Simulation summary

| Crystal | Symmetry | Case | Theory | Remark | Result | lab value |
|---|---|---|---|---|---|---|
| ordered NbReS3.5Te0.5 | No. 6 | - | HSE06+D3(BJ) | - | theoretical E_g 1.04 eV | - |
| ordered In0.25Al0.125Ga0.625P0.75Sb0.25 | No. 6 | - | PET-MAD-S 1.6 (machine-learned potential) | - | volume per atom 23.7 A^3/atom | - |
| Ni5PdSi3 | Amm2 | - | BLYP | - | electronic DOS in a window of about ±0.2 eV centered on the Fermi energy 0.285 states/eV per atom | - |
| Sc6In2ON | No. 123 | - | r2SCAN+rVV10 | - | electronic DOS in a window of about ±0.2 eV centered on the Fermi energy 0.554 states/eV per atom | - |
| URh2Sn2 | I4/mmm | - | SevenNet-0 (machine-learned potential) | not the ground state | E_form -0.23 eV atom⁻¹ | - |
| ordered In0.75Ga0.25VO4 | No. 5 | - | HSE06 | - | E_form -2.08 eV atom⁻¹ | - |
| In4Ga2AlP7 | No. 160 | - | PBEsol | - | volume per atom 23.1 A^3/atom | - |
| BaSrCl4 | P4/mmm | +0.8% biaxial strain in the (110) plane | HSE06 | - | lattice strain Δd/d_0 of the (110) planes -0.483 % | - |
| ZnSc2Zr | No. 123 | - | PBEsol | - | E_form -0.20 eV atom⁻¹ | - |
| CsKLaBiSe4 | No. 10 | - | r2SCAN+D3(BJ) | doubtful: it includes the strain energy of another functional's geometry | E_form -1.49 eV atom⁻¹ | - |
| TiRh3 | Pm-3m | +5.4% shear strain between [110] and [001] | HSE06 | - | electronic DOS in a window of about ±0.2 eV centered on the Fermi energy 0.551 states/eV per atom; ⟨v_F⟩ 6.132 10⁵ m/s; strain energy per atom 23.89 meV/atom; stress in shear 10.33 GPa | - |
| Pb4CaO5 | No. 87 | - | MACE-MPA-0 (machine-learned potential) | - | incompressibility 49 GPa | - |
| RuNiCu | No. 44 | P = 10 GPa | PBEsol | - | theoretical E_g 0.00 eV | - |
| RuNi2Cu2 | No. 44 | - | r²SCAN | - | E_form 0.16 eV atom⁻¹ | - |
| AuSnSb | No. 93 | - | r²SCAN | - | E_form 0.04 eV atom⁻¹ | - |
| PbCd2HgSe4 | No. 42 | - | GW (G0W0@PBEsol) | - | theoretical E_g 1.73 eV | - |
| HgIrF6 | No. 148 | - | r²SCAN | - | C11 26.74 GPa; C12 35.65 GPa; C13 29.25 GPa; C33 52.08 GPa; C44 2.51 GPa; maximum site-projected spin moment 0.601 μB | - |
| Ca3Hf2Te7 | No. 139 | - | PBEsol | - | E_form -0.87 eV atom⁻¹ | - |
| 1T-TaS2 | P-3m1 | -2.25% uniaxial strain along [11-20], other dimensions held | PBEsol | - | theoretical E_g 0.00 eV | - |
| V4GaS8 | No. 216 | -1.5% biaxial strain parallel to (001) | r²SCAN | - | volume per atom 16.9 A^3/atom | unstrained V4GaS8 (F-43m): volume = 17.34 Å³/atom (diffraction) |
| AlAu3O6 | No. 2 | - | PBEsol | doubtful: it relaxed to a cell whose proportions differ from the given one's by over 8% | E_form -0.91 eV atom⁻¹ | - |
| DyCsSe2 | No. 166 | - | PBEsol | - | total magnetic moment per atom 1.25 Bohr magnetons per atom | - |
| BeHg4Se5 | No. 82 | +1.6% biaxial strain parallel to (100) | r²SCAN | - | volume per atom 26.8 A^3/atom | - |
| ordered In0.5Al0.5P0.5As0.5 | No. 156 | - | SCAN+rVV10 | - | volume per atom 23.9 A^3/atom | - |